HSEsol predicts that Ta8VN9 [R3m] (far pair) (remark: doubtful: it includes the strain energy of another functional's geometry) has a pair interaction energy (negative = attractive) of -0.028 eV.

LDA predicts that an ultrathin sheet of rhombohedral CaIMgSb [R-3m, no. 166] (2 ML) has a hole effective mass (harmonic mean over directions) of 0.297 m₀.

r²SCAN predicts that monoclinic ordered InP₀.₄As₀.₆ [C2, no. 5] has a unit-cell parameter a of 13.47 Å, a length of lattice vector b of 6.027 Å and a lattice parameter c of 9.525 Å.

HSE06 predicts that the (100) surface of CaGa3Al [I4mm] (6.5 Å film) has a work function of 4.05 eV.

PBEsol predicts that a (10-10) thin film of Sr-La-Cu compound SrLa₂Cu₆ (~13 Å slab cut parallel to the {11-20} planes of the hexagonal parent structure) has a calculated bandgap energy of 0.00 eV.

PBEsol predicts that a neutral Sn vacancy (VSn) (site 1 of 2) in monoclinic magnesium zinc tin oxide MgZnSn₃O₈ [Cm, no. 8] (26-atom cell, chemical potentials of the pure elements) has a defect formation energy of 10.29 eV.

PET-OMat-S (machine-learned potential) gives a Ru dopant on a Co site (RuCo) in B2 AlCo [Pm-3m, no. 221] (1-in-16 replacement) a substitution energy E_sub of -0.21 eV.

rVV10 gives an ultrathin sheet of monoclinic vanadium tin sulfide VSnS₄ [C2/m, no. 12] (2 ML) an average nearest-neighbour interatomic distance of 2.411 Å, a thickness t measured between outermost atomic centres of 8.592 Å and a mean interlayer distance of 5.637 Å.

PBEsol predicts that a Sn dopant on a Zn site (SnZn) in zinc telluride ZnTe (1-in-16 replacement) (remark: doubtful) has a substitution energy E_sub of 1.58 eV.

HSE12 gives a (010) slab of monoclinic barium calcium silver sulfide Ba₂CaAg₂S₄ [C2/m, no. 12] (8.1 Å thick film) a calculated direct gap E_g,dir of 2.169 eV.

PET-OMat-S (machine-learned potential) gives monoclinic Al₃AsGaPSb₂ [Cm, no. 8] a formation energy of -0.28 eV atom⁻¹.

SOGGA predicts that a Pb dopant on a Si site (PbSi) in trigonal titanium silicide TiSi₂ [P3₂12, no. 153] (1-in-18 replacement) has a DOS within ~0.4 eV of E_F of 0.432 states/eV per atom.

r²SCAN predicts that a Pt dopant on a Pd site (PtPd) in cubic Ti-Pd-In compound Ti₆PdIn [Pm-3, no. 200] (1-in-4 replacement) has a substitution energy E_sub of -1.39 eV.

HSE06+D3 predicts that a sheet of GaSe2 [P-1] (4 layers) has a conduction-band effective mass of 0.29 m₀.

MACE-MPA-0+D3(BJ) (machine-learned potential) gives a neutral Y vacancy (VY) (site 1 of 2) in rhombohedral yttrium scandium nitride Y₃Sc₄N₇ [R-3m, no. 166] (42-atom cell, chemical potentials of the pure elements) a defect formation energy of 7.60 eV.

PBEsol gives GaB4P4Sb [I-4] a cell volume per atom of 14.1 Å³/atom.

r2SCAN+D3(BJ)-ATM gives a neutral Zr-on-Hf antisite (site 4 of 4) in Hf4ZrSSe9 [P3m1] (45-atom cell, from the pure elements) a defect formation energy of -0.07 eV.

r²SCAN gives vacancy-ordered double perovskite I₆Rb₂Te [P4/mnc, no. 128] a unit-cell parameter a of 8.100 Å and a lattice parameter c of 12.32 Å. When it is measured, a = 8.136, c = 11.81 Å.

PBEsol gives Zr3NbGa2C2 [P3m1] (remark: without LO-TO splitting) a highest Γ-point phonon frequency of 601 cm^-1.

HSE06 gives a (100) slab of tetragonal Fe-Co-Pt-Ni compound FeCoPt₄Ni₂ [I4/mmm, no. 139] (5.7 Å thick film) a calculated bandgap energy of 0.00 eV.

PBEsol predicts that an Au dopant on a Co site (AuCo) (site 2 of 2) in orthorhombic hafnium zirconium cobalt silicide Hf₃Zr₃Co₄Si₆ [Amm2, no. 38] (1-in-12 replacement) has a DOS within ~0.4 eV of E_F of 0.722 states/eV per atom.

r²SCAN predicts that a Co dopant on a Ru site (CoRu) in cubic Nb-Ru-Au compound Nb₆RuAu [Pm-3, no. 200] (1-in-4 replacement) has a unit-cell parameter a of 5.169 Å, an average of the 12 shortest interatomic distances from the doping site of 2.857 Å and a change in average atomic volume of -0.540 %.

HSE06 predicts that a (100) slab of monoclinic barium thorium silver selenide Ba₂ThAg₂Se₅ [C2/m, no. 12] (19.0 Å thick film) has an EA of 3.01 eV.

M05 gives a neutral O vacancy in Ta2VO6 [P-31m] (27-atom cell) a calculated largest energy gap near the Fermi level of 2.319 eV, a calculated energy gap between occupied and unoccupied states of 2.319 eV, a net spin magnetization integrated over the cell of 9 Bohr magnetons and a largest atomic spin magnetic moment of 2.586 Bohr magnetons.

r²SCAN gives a neutral Ni-on-Cu antisite (NiCu) in tetragonal Ni-Cu-Al compound Ni₃CuAl₂ [P4/mmm, no. 123] (24-atom cell, chemical potentials of the pure elements) a defect formation energy of 0.20 eV.

DD-RSH-CAM gives the neutral Ti self-interstitial (Tiᵢ) in cubic barium zirconium titanium oxide Ba₂ZrTiO₆ [Fm-3m, no. 225] (40 atoms per supercell) (remark: doubtful: the moment doesn't fit the electron count, so bands are partly filled on this k-mesh) a calculated largest energy gap near the Fermi level of 2.667 eV, a calculated energy gap between occupied and unoccupied states of 0.000 eV, a net spin magnetization integrated over the cell of 2.5 Bohr magnetons and a largest atomic spin magnetic moment of 1.442 Bohr magnetons. In experiments on undoped Ba2ZrTiO6 (alloy, Pm-3m), the band gap is 3.3 eV (diffuse reflectance).

HLE17 gives trigonal Mg-Sc-Ir-Ga compound MgScIr₂Ga₂ [P-3m1, no. 164] a DOS within ~0.2 eV of E_F of 0.308 states/eV per atom.

r2SCAN+SOC gives a (110) slab of tetragonal Ca-Zr-Ir compound CaZrIr₂ [P4/mmm, no. 123] (4.5 Å thick film) a calculated bandgap energy of 0.00 eV.

r2SCAN+D3(BJ) predicts that a Hf dopant on an Y site (HfY) in monoclinic KS₄SiY [P2₁, no. 4] (1-in-4 replacement) has a substitution energy E_sub of 2.88 eV.

PBEsol gives the (110) surface of Cs2Te3 [Cmc21] (13.7 Å film) an EA of 3.33 eV.

LAK gives cubic Rh-Al compound Rh₇Al [Fm-3m, no. 225] a DOS within ~0.4 eV of E_F of 0.923 states/eV per atom.

r2SCAN+SOC predicts that a (100) slab of tetragonal La-Au-Ag compound LaAu₂Ag₂ [I4/mmm, no. 139] (8.0 Å thick film) (remark: doubtful) has a DOS within ~0.2 eV of E_F of 0.448 states/eV per atom.